Computed values

According to PBE+rVV10L, a two-dimensional structure of Re1 S1 Te1 (P6$_{3}$mc, #186) (1 ML) has a density of states within about 0.2 eV of the Fermi level of 0.793 states/eV per atom.

At the r²SCAN level, the Co1 Ni1 Ru2 (110) surface (Pmmm, #47) (slab thickness = 6.3 Å) shows a density of states within about 0.2 eV of the Fermi level of 1.048 states/eV per atom, a spin polarisation near the Fermi level of 12.01 % and a largest spin moment on one atom of 1.786 μB.

According to GGA-PBE, the (110) surface of Heusler LiAg2Sn (Fm-3m) (4.6 Å film) has a density of states within about 0.2 eV of the Fermi level of 0.342 states/eV per atom.

At the GGA-PBE level, the In2 Ni3 Sb2 (010) surface (Cm, #8) (slab thickness = 10.2 Å) shows a density of states within about 0.2 eV of the Fermi level of 0.595 states/eV per atom.

At the vdW-DF2 level, Ge1 Ir1 Pt1 Si1 (Pmn2$_{1}$, #31) shows a density of states within about 0.2 eV of the Fermi level of 0.150 states/eV per atom.

At the GGA-PBE level, the AuCu3-type ScIn$_{3}$ (111) surface (slab thickness = 10.3 Å) (remark: doubtful) shows a density of states within about 0.2 eV of the Fermi level of 0.539 states/eV per atom.

According to GGA-PBEsol, the (001) surface of orthorhombic NiGe (Pnma) (8.8 Å film) has a density of states within about 0.2 eV of the Fermi level of 0.507 states/eV per atom.

According to WC, Co2HfSi2 (I4/mmm) has a density of states within about 0.2 eV of the Fermi level of 0.535 states/eV per atom.

At the GGA-PBE level, the Co1 Cu1 Si2 (100) surface (Pmn2$_{1}$, #31) (slab thickness = 3.4 Å) shows a density of states within about 0.2 eV of the Fermi level of 0.539 states/eV per atom.

In the lab, NiFe (alloy, Fm-3m) shows an ordered moment of 2.6 μB (for Fe, neutron diffuse scattering). According to WC, L10 NiFe has a density of states within about 0.2 eV of the Fermi level of 0.631 states/eV per atom, a mean Fermi velocity of 4.495 10⁵ m/s, a spin polarisation near the Fermi level of -24.55 % and a largest spin moment on one atom of 2.518 μB.

At the GGA-PBEsol level, the CaF2-type NiSi$_{2}$ (110) surface (slab thickness = 7.6 Å) shows a density of states within about 0.2 eV of the Fermi level of 0.278 states/eV per atom.

According to r²SCAN+rVV10, Mo1 Re1 S4 (Cm, #8) has a density of states within about 0.2 eV of the Fermi level of 0.424 states/eV per atom.

According to LDA, the Mo1 N3 Nb2 (100) surface (Cmcm, #63) (slab thickness = 4.4 Å) has a density of states within about 0.2 eV of the Fermi level of 0.948 states/eV per atom.

According to GGA-PBE, the In3 La1 (111) surface (Pm$\bar{3}$m, #221) (slab thickness = 8.3 Å) has a density of states within about 0.2 eV of the Fermi level of 0.821 states/eV per atom.

At the r²SCAN level, the delafossite PdCoO$_{2}$ (11$\bar{2}$0) surface (slab thickness = 7.0 Å) shows a density of states within about 0.2 eV of the Fermi level of 0.273 states/eV per atom.

According to LDA, C1 Ge4 Si3 (R3m, #160) has a density of states within about 0.2 eV of the Fermi level of 0.083 states/eV per atom.

At the optB88-vdW level, the C2 Ge3 Si5 (100) surface (I$\bar{4}$m2, #119) (slab thickness = 3.6 Å) shows a density of states within about 0.2 eV of the Fermi level of 0.191 states/eV per atom.

At the PBE+D3(BJ) level, a two-dimensional structure of I2 La1 (I4/mmm, #139) (1 ML) shows a density of states within about 0.2 eV of the Fermi level of 0.375 states/eV per atom.

Measurements on Al1 Fe3 (Fm-3m) find an ordered moment of 2.14 μB (for Fe, Fe I site). According to GGA-PBEsol, Al1 Fe3 (Fm$\bar{3}$m, #225) has a density of states within about 0.2 eV of the Fermi level of 0.887 states/eV per atom, a mean Fermi velocity of 2.404 10⁵ m/s, a spin polarisation near the Fermi level of -35.94 % and a largest spin moment on one atom of 2.307 μB.

According to GGA-PBEsol, the hcp Ti (0001) surface (slab thickness = 6.9 Å) has a density of states within about 0.2 eV of the Fermi level of 2.059 states/eV per atom.

According to revPBE, the Co1 P1 (001) surface (Pnma, #62) (slab thickness = 8.2 Å) has a density of states within about 0.2 eV of the Fermi level of 0.355 states/eV per atom.

At the PBE+D3(BJ) level, a sheet of 1T-TiTe2 (P-3m1) (4 layers) shows a density of states within about 0.2 eV of the Fermi level of 0.490 states/eV per atom.

According to LDA, Ge2 Ni2 Sr1 (I4/mmm, #139) has a density of states within about 0.2 eV of the Fermi level of 0.624 states/eV per atom.

At the PBE+SOC level, a thin (001)-oriented layer of Si2 Ti1 (about 8 Å thick, with niobium in place of the outermost titanium) shows a density of states within about 0.2 eV of the Fermi level of 0.766 states/eV per atom.